crystal  symmetry  system  expt.  functional  remark  result
Pb2CdSnTe4  P-1  -  -  BEEF-vdW  doubtful  N(E) within ~0.4 eV of E_F 0.178 states/eV per atom
Sc2GaAl2N5  I-4m2  -  -  mBJ  doubtful  hole effective mass (harmonic mean over directions) 1.101 mₑ
RuGe  P63/mmc  starting prototype: wurtzite  RuGe (B20 cubic, P213): band gap 0.15 eV (ceramic, electrical resistivity)  DFT (r2SCAN)  -  calculated band gap 0.00 eV
NbRh2  Fd-3m  -  -  HSE12  -  average volume per atom 15.1 Å³ per atom
TiCuGa2  Cmcm  at the lattice parameters of ScCuGa2  -  hybrid DFT (HSE06)  -  calculated band gap 0.00 eV
zinc-blende BeSe  F-43m  -  -  DFT (r2SCAN)  -  G_Hill 56.35 GPa; Young's modulus (Voigt–Reuss–Hill average) 137.0 GPa; elastic stiffness coefficient c11 134.4 GPa; elastic stiffness coefficient c12 53.01 GPa; elastic stiffness coefficient c44 70.06 GPa
WCo4Al3  I4/mmm  -  -  SevenNet-l3i5 (machine-learned potential)  -  average volume per atom 12.5 Å³ per atom
Bi2Sb4SeTe8  Cm  +2.4% biaxial strain in the (001) plane  -  evGW0@r2SCAN  -  calculated smallest valence-to-conduction band gap at the same k-point 0.371 eV
A15 V3Sn  -  -  -  DFT (PBEsol)  -  N(E) within ~0.2 eV of E_F 1.613 states/eV per atom
Au5FCl4  I4/mmm  -  -  SevenNet-l3i5+D3(BJ) (machine-learned potential)  -  frequency of the lowest Γ-point optical mode (negative values denote imaginary frequencies) -74.54 cm^-1
CaCuPH  P63mc  -  -  MACE-MPA-0 (machine-learned potential)  -  frequency of the lowest Γ-point optical mode (negative values denote imaginary frequencies) 70.93 cm^-1
WCo6Al5  Cmmm  moments aligned ferromagnetically  -  DFT (PBEsol)  -  cell length a 4.060 angstrom; unit cell dimension b 12.14 angstrom; lattice parameter c 5.698 angstrom; theoretical density 7.951 g/cm^3; avg. NN distance r_NN 2.467 angstrom